DFT results

HSE06 run on LaGaIn2O6 [#148] finished: average volume per atom = 14.3 Å3/atom
rVV10 run on TiZrSSe3 [#156] finished: B_0 = 37 GPa
MACE-MPA-0 (machine-learned potential) run on lead dioxide (PbO2) [#58], under 4.5 GPa pressure finished: average volume per atom = 14.2 Å3/atom; vs lab value: PbO2 (P42/mnm) at ambient pressure: volume = 13.87 Å³/atom (diffraction)
r2SCAN run on Pd5AuAg2 [#10] finished: average distance from the Au site to its 12 nearest neighbors = 2.813 Å
PBEsol run on Hf2CTe [#166] finished: elastic tensor component C13 = 96.38 GPa, elastic tensor component C33 = 278.5 GPa, elastic tensor component C44 = 86.51 GPa, orientationally averaged unscreened plasma frequency = 3.257 eV, ω_p (basal plane) = 3.752 eV, ρ_0λ within the basal plane = 17.93 10⁻¹⁶ Ω m²
PBEsol run on CaIn2O4 [Cmcm], +1.5% biaxial strain in the (100) plane (remark: without LO-TO splitting) finished: highest phonon wavenumber at q = 0 (without LO–TO splitting) = 583 1/cm
rev-vdW-DF2 run on rhombohedral boron nitride, ε_[11-20] = +1%, uniaxial (remark: without LO-TO splitting) finished: highest phonon wavenumber at q = 0 (without LO–TO splitting) = 1328 1/cm; vs lab value: unstrained BN (rhombohedral, ABC stacking, R3m): highest zone-centre phonon = 1366 cm⁻¹ (powder, Raman spectroscopy)
PET-OMat-S (machine-learned potential) run on NaAuS [Cmcm] (remark: without LO-TO splitting) finished: highest phonon wavenumber at q = 0 (without LO–TO splitting) = 352 1/cm
PBEsol run on Al4AsSb3 [#156] finished: elastic Debye temperature θ_D = 293.4 K
HISS run on Ni2Al [#189] finished: calculated bandgap = 0.00 eV
HSE06 run on In3Ga2Al2P7 [#160] finished: average volume per atom = 22.6 Å3/atom
HSEsol run on NbWSSe3 [#156], under biaxial strain of -0.8% in the (0001) plane finished: calculated bandgap = 0.00 eV